First-principles data

At the PBEsol level, the (001) surface of rock-salt HfN (Fm-3m) (4.5 Å film) shows a mean distance to the nearest neighbour of 2.201 Å, a distance between the film's outermost nuclei of 2.298 Å and a shortest distance between two atoms of 2.201 Å.

According to RPBE+D3, the CdTe (110) surface (9.4 Å film) has an electron affinity of 3.67 eV. Experimentally, CdTe (F-43m) has an electron affinity of 4.28 eV.

At the rSCAN level, a neutral As vacancy in AuCoAs2 (P-3m1) (36-atom cell, from the pure elements) (remark: doubtful: it includes the strain energy of another functional's geometry) shows a defect formation energy of 1.22 eV.

At the r²SCAN+rVV10 level, a nanosheet of monoclinic BiSbSeTe2 (C2/m) (3 layers) shows an electron affinity of 4.51 eV.

According to PBE, monoclinic W2MoGeSi5 (Cm) has a shortest distance between two atoms of 2.589 Å.

At the PBE level, orthorhombic CaMg3H8 (Immm) shows a mean electron mass of 0.45 m_e.

At the PBE level, the CsCl-type SiCo (110) surface (Pm-3m) (5.9 Å film) shows a surface energy of 0.93 J/m2.

At the r2SCAN level, a neutral Co-on-Si antisite (site 1 of 4) in CoNi3Si4 (Pm) (32-atom cell) shows a density of states within about 0.4 eV of the Fermi level of 0.321 states/eV per atom, a spin polarisation near the Fermi level of -11.07 %, a net spin moment of the cell of 2.434 μB and a largest spin moment on one atom of 1.886 μB.

According to PBEsol, RbGeCl3 (P21/m) has a static permittivity of 6.9.

According to PBE, a neutral P vacancy in Al2NP (Cm) (under -2.25% of biaxial strain in the (10-10) plane (on the ordered crystal's own axes), 32-atom cell, from the pure elements) has a defect formation energy of 1.18 eV.

According to PBEsol, Ti2TaNbSi8 (Cm) has a density of states within about 0.4 eV of the Fermi level of 0.398 states/eV per atom.

According to r2SCAN, a nanosheet of ordered CdI0.75Br0.75Cl0.5 (remark: doubtful: the cell and its end members may not have kept one structure) has an energy of mixing from Cd2I3Cl and Cd2Br3Cl as such sheets of 1.090 meV/atom.

According to PBE, orthorhombic BaSrTiPbO6 (Pmm2) has a highest zone-centre vibration of the computed cell of 703.6 cm⁻¹.

According to PBE+D3, P substituting for S in SbSBr (Pnma) (1 in 8) (remark: doubtful: it includes the strain energy of another functional's geometry) has a substitution energy of 1.87 eV.

At the LDA level, monoclinic ordered CuIn0.5Al0.5O2 (C2/m) shows a bulk modulus of 173 GPa.

According to PET-OMAD-S+D3(BJ) (machine-learned potential), the MoSi2-type FeAl2 (110) surface (I4/mmm) (10.5 Å film) has a surface energy of 2.58 J/m2.

According to PBE, FeB-type TiSi (Pnma) has a density of states within about 0.2 eV of the Fermi level of 0.296 states/eV per atom.

At the PBE level, monoclinic HfSe2 (P21/c) shows a calculated band gap of 0.56 eV. As measured, HfSe2 (P-3m1) has a band gap of 1.1 eV.

At the rSCAN level, rhombohedral Cu3TaSe3S (R3m) (remark: doubtful: it includes the strain energy of another functional's geometry) shows an energy of formation of -0.64 eV/atom.

At the PBEsol level, a sheet of GeBiSbS4 (R3m) (1 layer) (remark: doubtful) shows an ionization energy of 5.85 eV.

According to PBEsol, monoclinic ordered CdS0.5Te0.25Se0.25 (Pm) has a volume of 27.8 Å³/atom.

At the r2SCAN level, the hexagonal CdS (10-10) surface (P63/mmc) (13.2 Å film) shows an electron affinity of 5.02 eV. Measurements on CdS (P63mc) find an electron affinity of 4.5 eV (n-type).

According to LDA, the (10-10) surface of LiCl (P63mc) (13.6 Å film) has a calculated band gap of 5.46 eV. Measurements on bulk LiCl (Fm-3m) find a band gap of 9.5 eV (approximate, exciton absorption not clearly separated, optical absorption).

At the PBEsol level, the (010) surface of AlInGa4As6 (Cm) (6.1 Å film) shows an electron affinity of 4.97 eV.